compound & space group & system & functional & remark & calculated band gap [eV] & observed \\
\hline
V4N3 & R-3m & - & PBEsol & - & 0.0 & - \\
InSb3S3Te3 & Pm, #6 & - & evGW0@r2SCAN & - & 0.4 & - \\
BaNbF6 & Fm-3m, #225 & - & PBEsol & - & 0.0 & - \\
Ni7PtSn8 & P-3m1, #164 & -2.25% uniaxial strain along [1-100], other dimensions held & HSE06 & - & 0.0 & - \\
CsRbSb2O5 & P1, #1 & - & HSE06 & - & 4.5 & - \\
ordered Zr2ZnIn0.25Ga0.75 & Immm, #71 & -4.5% biaxial strain in the (010) plane & MS0 & - & 0.0 & - \\
YLuAu4O8 & I-4, #82 & on the lattice of YLuCu4O8 & r2SCAN & - & 0.0 & - \\
Mn6ZnSnN2 & P4/mmm, #123 & +1% uniaxial strain along [100] & PBEsol+DMFT & - & 0.0 & - \\
ScGaO3 & Pmn21, #31 & - & r2SCANh & - & 4.5 & - \\
RhSnTe & P21/c, #14 & at 1 GPa & PBEsol & doubtful: the gap is so narrow that the bands may be crossed or inverted & 0.1 & - \\
TiGeO4 & Cm, #8 & - & PBEsol+U & - & 2.7 & - \\
MgZn3Se4 & P-43m & on the lattice of MgZn3Po4 & r2SCAN & - & 0.9 & - \\
C4H12F4O2S2Sn2 & P-1, #2 & - & DD-r2SCANH & - & 7.0 & - \\
ordered Ga0.5Al1.5NAs & Cm, #8 & -1% biaxial strain in the (010) plane & PBEsol & - & 0.0 & - \\
CrPd5Te & P4/mmm, #123 & - & HSEsol & - & 0.0 & - \\
TiO2-II & - & - & HSE06 & - & 4.2 & TiO2 (Pbcn): band gap = 3.18 eV (powder, nanostructure, valence-loss EELS and UV-VIS diffuse reflectance) \\
HfZrTaS6 & P3m1, #156 & at 1 GPa & rev-vdW-DF2 & - & 0.0 & - \\
V6GaRh & Pm-3 & - & LDA & - & 0.0 & - \\
Ba6Re2N6O & R-3 & +1.6% biaxial strain in the (0001) plane & r2SCAN & - & 0.0 & - \\
C12H11Cl3CoN6 & P-1, #2 & at 0.5 GPa & HSE06+D3(BJ) & - & 3.7 & - \\
NiMn2S4 & C2/m, #12 & - & HSE06 & not the ground state & 0.0 & - \\
CoCuAs & P4/nmm, #129 & - & r2SCAN+SOC & - & 0.0 & - \\
HfTaS2Se2 & C2/m, #12 & - & r2SCAN+D3(BJ) & - & 0.0 & - \\
PtPd2Zn6 & C2/m & -2.25% biaxial strain in the (001) plane, other dimensions held & BEEF-vdW & - & 0.0 & - \\